Calculated properties

With r2SCAN, we obtain for 4H-ZnS (P63mc) (-1.5% biaxial strain in the (0001) plane) a volume of 19 Å^3/atom. In the lab, unstrained ZnS (4-layer polytype, P63mc) shows a volume of 19.81 Å³/atom (diffraction).
Calculations on LuNbO4 (lutetium niobate) (P-4m2) with PBEsol yield a ρ of 8.304 g/cm3, an average nearest-neighbor distance of 2.065 angstrom, a lattice parameter a of 3.536 angstrom, a unit-cell parameter c of 5.306 angstrom and an average of the 4 shortest interatomic distances from the Lu site of 2.131 angstrom.